Calculated properties

Crystal  Space group  System  observed  Functional  Result
ordered Ge0.25Si0.75O2  Cmmm  -  -  hybrid DFT (HSE06)  theoretical maximum bandgap in the neighbourhood of the Fermi energy 5.808 eV; theoretical occupied-unoccupied gap 5.808 eV
xenotime yttrium phosphate  I41/amd  F_O, on 1 of 24 sublattice sites  undoped YPO4 (I41/amd): optical gap 8.55 eV (powder, 7 K, exciton peak in VUV luminescence excitation spectrum)  HSE06@PBE  theoretical maximum bandgap in the neighbourhood of the Fermi energy 2.797 eV; theoretical occupied-unoccupied gap 2.797 eV; net spin magnetisation per cell 1 μB; maximum site-projected spin moment 0.295 μB
MgZnTe2  P3m1  Cl substituting for Te (next to 3 Mg and 1 Zn), 1 in 18  -  DFT (PBEsol)  theoretical maximum bandgap in the neighbourhood of the Fermi energy 1.276 eV; theoretical occupied-unoccupied gap 0.000 eV
In4AlGaP4As2  P2  neutral Ga-on-In antisite (site 1 of 2), 24-atom cell  -  HSE06@PBE  theoretical maximum bandgap in the neighbourhood of the Fermi energy 1.345 eV; theoretical occupied-unoccupied gap 1.345 eV